At the HSE level, ordered Rb₀.₂₅Na₀.₅Li₀.₂₅ScO₂ (P6₃/mmc) shows a volume per atom of 12.0 Å³/atom.

According to r²SCAN, Ta₂Ru₃Cd₄ (I4/mmm) has a net magnetic moment μ of 0.00 Bohr magnetons per atom.

According to r2SCAN's harmonic phonons, Al₃AsP₂ (Cmc2₁) has a zero-point renormalization of the band gap at fixed lattice parameters (r2SCAN phonons) of -89 meV and a band gap renormalization at 300 K (fixed lattice, r2SCAN phonons) of -157 meV.

At the r²SCAN level, a (010) slab of Ba₆Ti₅OS₁₅ (C222₁) shows a VBM depth below vacuum of 4.25 eV.

According to r²SCAN, barium stannate (BaSnO₃) (P6₃/mmc) has a shear modulus of 85 GPa and a modulus of elasticity in tension of 213 GPa. Experimentally, BaSnO3 (cubic, Pm-3m) has a shear modulus of 99.9 GPa (ceramic) and a Young's modulus of 244 GPa (ceramic).

According to r2SCAN+rVV10, Yb(OH)Cl (P6₃mc) has a calculated electronic band gap of 0.39 eV.

According to r²SCAN, a (0001) slab of Au₃Zn (R3̄m) has a surface energy σ of 0.84 J/m^2.

At the r²SCAN level, Au₂Ti₆N₅ (R3̄m) shows a net magnetic moment μ of 0.00 Bohr magnetons per atom.

According to r2SCAN+rVV10, a (211) slab of Ba₄GeP₄ (P4̄3n) has a surface energy σ of 0.84 J/m^2.

At the GGA-PBEsol level, HfTa₂B₆ (P6/mmm) shows a ΔEf of -0.84 eV/atom.

According to band alignment in G0W0 (on r2SCAN's bands), a (121̄) slab of titanium pyrophosphate (TiP₂O₇) (P2₁/c) (remark: about 0.4 eV more on a face of like energy) has a quasiparticle ionisation energy (IE) from G_0W_0 of 11.81 eV and a G0W0 electron affinity of the most stable surface of 6.04 eV.

At the DD-RSH-CAM with spin-orbit coupling level, GaSb3O6(PO4)2 (R-3m) shows a calculated Eg^dir − Eg (DD-RSH-CAM) of 0.02 eV.

According to HSE, Bi₃V₂Br₄ (P1̄) has a calculated electronic band gap of 1.05 eV.

At the r2SCAN+rVV10 level, ordered In₀.₂₅Ga₀.₇₅BO₃ (R32) shows a volume per atom of 9.3 Å³/atom.

At the r²SCAN level, CoSi₃P₃ (Cm) shows a net magnetic moment μ of 0.00 Bohr magnetons per atom.

At the r²SCAN level, the (001) surface of La15MoO16Se4S8 (Pmm2) shows a surface energy σ of 0.76 J/m^2.

At the r²SCAN level, Cr₂Zr₂SiO₁₂ (Pbcn) shows a D_calc of 3.01 g/cm^3, an energy relative to the most stable decomposition products of 31 meV per atom and an E_coh of 6.00 eV/atom.

At the r²SCAN level, BiGaO₃ (I4/m) shows a net magnetic moment μ of 0.00 Bohr magnetons per atom.

At the HSE06+D3 level, CdZn₈O₈(OH)F (Cmc2₁) shows a volume per atom of 11.5 Å³/atom.

At the GGA-PBEsol level, YBC (Cmcm) shows a ΔEf of -0.48 eV/atom.

At the HSE level, Ca3Mn2Si3O12 (C2/c) shows a largest atom-resolved magnetic moment of 3.37 Bohr magnetons, a saturation magnetic polarisation Js of 0.11 T and a magnetic energy difference ΔE = E_other − EFM (lowest-energy other order) of -1 meV per magnetic atom.

At the r²SCAN level, Sr₂LaW₂N₆ (I4/mmm) shows a net magnetic moment μ of 0.00 Bohr magnetons per atom.

According to r²SCAN, Ba₄PoO₆ (R3̄c) has a D_calc of 6.69 g/cm^3 and an E_coh of 4.88 eV/atom.

According to HSE, Na2MgSnSe4 (P4/nbm) has a calculated electronic band gap of 1.93 eV.

At the r²SCAN level, BeZnGe2As4 (I-4) shows a volume per atom of 21.2 Å³/atom.

According to r²SCAN, KMgBi (Pnma) has a ΔEf of -0.57 eV/atom.

According to r²SCAN, MgCd₂O₃ (C2/m) has a ΔEf of -1.77 eV/atom.

At the r²SCAN level, IrSi₂ (P4/mbm) shows a shear modulus of 47 GPa and a modulus of elasticity in tension of 130 GPa.

According to r2SCAN+rVV10, CuAlBr4 (Pna21) has a volume per atom of 27.9 Å³/atom. In experiments on CuAlBr4 (P-42c), the volume is 29.04 Å³/atom (293 K, diffraction).

At the HSE level, Cu2WMoO8 (P1) shows a calculated Eg^dir of 3.46 eV.

According to r²SCAN, Hᵢ in AlB2-type yttrium diboride has an E_bind (single H interstitial) of -0.10 eV, a relaxation volume Ω_rel of an interstitial hydrogen atom of 1.8 Å³ and a change in total magnetization of the cell upon insertion of one H atom of 0.00 Bohr magnetons.

According to r²SCAN, La₇Ni₁₇ (C2) has a D_calc of 8.59 g/cm^3, an energy relative to the most stable decomposition products of 39 meV per atom, an E_coh of 4.68 eV/atom and a DOS(EF) of 0.61 per eV per atom.